Simulation summary

1. ZrHf3Al2C2 [P3m1]: vdW-DF2 cell volume per atom 17.6 A^3/atom
2. LaCu2SnGe [I4mm]: HSE06 cell volume per atom 20.0 A^3/atom
3. YIn4GaN6 [C2/m]: HSE06 cell volume per atom 12.4 A^3/atom
4. CrGaNb2O8 [C2/m]: PBEsol cell volume per atom 12.5 A^3/atom
5. CaIn2Ge2 [C2/m]: PET-MAD-S 1.6 (machine-learned potential) cell volume per atom 25.3 A^3/atom
6. Ga3AlP4 [R3m]: PBEsol cell volume per atom 20.2 A^3/atom
7. KCoS2 [R3m]: HSE06 cell volume per atom 18.3 A^3/atom
8. BaSr3Mg2P4 [Cm]: mBEEF cell volume per atom 27.9 A^3/atom
9. HfZrTa2Si2 [Cm]: HSE06 cell volume per atom 17.3 A^3/atom
10. Ti6AlSi [P-6m2]: r2SCAN cell volume per atom 16.0 A^3/atom
11. SrLuAgSe3 [Cmcm]: HSE06 cell volume per atom 25.2 A^3/atom
12. CaInSCl [R3m]: LDA cell volume per atom 25.6 A^3/atom
13. C15 LaNi2 [Fd-3m]: HSEsol cell volume per atom 15.7 A^3/atom [experiment: volume = 16.80 Å³/atom (diffraction)]
14. rutile-type WO2: WC cell volume per atom 11.0 A^3/atom [experiment: WO2 (P21/c): volume = 11.09 Å³/atom (diffraction)]
15. TaVIr6Al4 [I4/mmm], [001] axis strained uniaxially by +2.4%: r2SCAN cell volume per atom 14.0 A^3/atom
16. SrCu2Al3 [P6/mmm]: MS-B86bl cell volume per atom 18.2 A^3/atom